Formula & Space group & System & Method & Result & observed \\
\hline
LaYRu$_6$Si$_4$ & Pmmm & - & PET-OMat-S (machine-learned potential) & volume 17 Å³ per atom & - \\
In$_2$Ga$_2$As$_3$Sb & R3m & -1.5% uniaxial strain along [0001] & SevenNet-l3i5 (machine-learned potential) & energy relative to the unstrained cell 1.366 meV/atom; uniaxial stress, positive in tension -1.010 GPa & - \\
SrPbTi$_2$O$_6$ & Pmm2 & +1.5% shear strain between [001] and [100] & r2SCAN & static permittivity 91 & unstrained SrPbTi2O6 (alloy, P4mm): static permittivity 813 (298 K, dielectric measurement at 100 Hz) \\
LiNaO & P4/nmm & -2.4% biaxial strain in the (001) plane & PBEsol & strain normal to the (001) plane 1.840 % & - \\
BST 50/50 (BaSrTi$_2$O$_6$) & P4mm & - & MACE-MPA-0+D3(BJ) (machine-learned potential) & volume 13 Å³ per atom & - \\
Li6PBi & P-6m2 & +1.5% biaxial strain in the (0001) plane, other dimensions held & PBE & mean distance to the nearest neighbour 2.581 Å; shortest distance from P to its first shell of neighbours 2.567 Å; longest distance from P to its first shell of neighbours 2.937 Å & - \\
ordered GaTe$_{0.25}$Se$_{0.25}$S$_{0.5}$ & No. 156 & (0001) biaxial strain, ε = -1% & PET-MAD-S 1.6+D3(BJ) (machine-learned potential) & lowest optical phonon at the zone centre (negative if imaginary) 20.70 cm⁻¹ & - \\
In5As3Sb2 & C2 & - & PET-OMAD-S+D3(BJ) (machine-learned potential) & volume 30 Å³ per atom & - \\